Computed values

CuThPO (P4/nmm, no. 129) was studied in HSEsol, where its density of states within about 0.2 eV of the Fermi energy equals 0.024 states/eV per atom.
Within LDA, Pb(Al) in Al (aluminum) (I4/mmm, no. 139) (1 of 36 replaced) is found to have a density of states within about 0.4 eV of the Fermi energy of 0.395 states/eV per atom.
Within HISS, Ta substituting for Sc in rock-salt ScS (Fm-3m) (1 in 16) is found to have a density of states within about 0.4 eV of the Fermi energy of 0.416 states/eV per atom.
Within r²SCAN, a neutral Pt vacancy (site 1 of 3) in Ba2Pt5Ga4 (Fmmm) (33-atom cell) is found to have a greatest distance moved by any host atom of 0.134 Å.
The (101) surface of Hf2Ti4In2C (I4/mmm) (14.7 Å film) was studied in HSE06 (remark: doubtful: it includes the strain energy of another functional's geometry), where its surface energy per unit area equals 1.7 J/m².
Zn(Al) in Al₂Ru₃Nb (P4/mmm, no. 123) (1 of 8 replaced) was studied in r2SCAN+D3(BJ), where its density of states within about 0.4 eV of the Fermi energy equals 0.445 states/eV per atom.
Neutral Moᵢ in Mo₃N₂ (C2/c, no. 15) (30 atoms/cell) was studied in PBEsol, where its density of states within about 0.4 eV of the Fermi energy equals 0.525 states/eV per atom.
Neutral Co(Pd) (next to 5 Co, 3 Ni and 5 Pd) in Ni₅Pd₂Co₃ (Cm, no. 8) (30 atoms/cell) was studied in HSE06 (remark: doubtful: the cells may be in different spin or electronic states, so their differences needn't come from the stated change), where its density of states within about 0.4 eV of the Fermi energy equals 0.298 states/eV per atom, its spin polarisation near the Fermi level equals -22.41 %, its net spin magnetisation per cell equals 34.59 μB and its maximum spin magnetic moment on a single atom equals 2.324 μB.
Neutral Oᵢ in KAgCO₃ (potassium silver carbonate) (Pcca, no. 54) (24 atoms/cell) was studied in r2SCANh, where its calculated widest band gap in the vicinity of the Fermi level equals 1.377 eV, its calculated occupied-unoccupied gap equals 1.002 eV, its net spin magnetisation per cell equals 2 μB and its maximum spin magnetic moment on a single atom equals 0.804 μB.
Within r²SCAN, B(C) in PtMo₂C (P3̄m1, no. 164) (1 of 9 replaced) is found to have a density of states within about 0.4 eV of the Fermi energy of 0.668 states/eV per atom.
AuCsS₂ (P4/mbm, no. 127) was studied in PET-MAD-S 1.6 (machine-learned potential), where its heat of formation equals -0.7 eV/atom.
Pb(Cu) in Cu₂BaO₂ (I4₁/amd, no. 141) (1 of 12 replaced) was studied in HSE06, where its calculated occupied-unoccupied gap equals 0.000 eV.
Within r²SCAN, neutral Liᵢ in half-Heusler IrNbGe (24 atoms/cell) is found to have a calculated widest band gap in the vicinity of the Fermi level of 0.873 eV and a calculated occupied-unoccupied gap of 0.000 eV.
Within MS0, RuWTi₂ (P4/mmm, no. 123) is found to have a density of states within about 0.2 eV of the Fermi energy of 0.758 states/eV per atom and an avg. Fermi velocity vF of 5.105 10⁵ m/s.
Within PBEsol, the (112̄0) surface plane of LaLuO₃ (lanthanum lutetium oxide) (P6₃/mmc, no. 194) (3.8 Å slab) is found to have a calculated band-gap energy of 2.9 eV. Measurements on LaLuO3 (Pnma) find an optical gap of 5.6 eV (at an unstated temperature, on a single crystal).
Within r²SCAN, HgCaSrAs₂(0 1 0) (Cmc2₁, no. 36) (17.0 Å slab) is found to have a conduction band minimum below the vacuum level of 2.3 eV.
MoMgF₆ (R3̄, no. 148) was studied in rev-vdW-DF2 (remark: doubtful: the average over energy may be far from the value at the Fermi level itself, and can even change the other way), where its density of states within about 0.4 eV of the Fermi energy equals 0.504 states/eV per atom.
Neutral V(Na) in BiTlNaCs (R3m, no. 160) (32-atom supercell, elemental reference states) was studied in HSE06 (remark: doubtful: it includes the strain energy of another functional's geometry), where its E_form equals 1.2 eV.
Within DD-r2SCANH, neutral V(Al) (site 4 of 5) in Al₅Ga₂PAs₆ (Cm, no. 8) (28 atoms/cell) is found to have a calculated widest band gap in the vicinity of the Fermi level of 1.202 eV and a calculated occupied-unoccupied gap of 0.000 eV.
Within LAK, BiCd₂SbAs₂O₁₀ (P1, no. 1) is found to have an effective mass of electrons of 1.05 m₀.
A neutral Te-on-Ti antisite (next to 6 Se) in Hf3Ti2Se9Te (P3m1) (45-atom cell) was studied in rVV10, where its density of states within about 0.4 eV of the Fermi energy equals 0.265 states/eV per atom.
Ni₂PtSc₃(1 0 1) (P4/mmm, no. 123) (12.0 Å slab) was studied in r²SCAN, where its nearest-neighbor distance averaged over all atoms equals 2.662 Å, its slab thickness between the outermost nuclei equals 10.91 Å and its minimum nearest-neighbour distance equals 2.498 Å.
Within HSEsol, C(B) in Pt₃B₂ (R3̄c, no. 167) (1 of 16 replaced) is found to have a density of states within about 0.4 eV of the Fermi energy of 0.126 states/eV per atom.
CuZnO₂ (P4/mmm, no. 123) was studied in vdW-DF3-opt2, where its density of states within about 0.4 eV of the Fermi energy equals 0.368 states/eV per atom, its isotropic shear modulus μ (Hill approximation) equals 54.25 GPa, its modulus of elasticity (Hill average) equals 148.5 GPa, its energy of mixing ΔE_mix (reference states: ZnO and CuO, both in space group Fm3̄m) equals -0.072 meV per atom, its ν (Hill average) equals 0.368 and its longitudinal acoustic velocity (polycrystalline average) equals 6.112 km/s.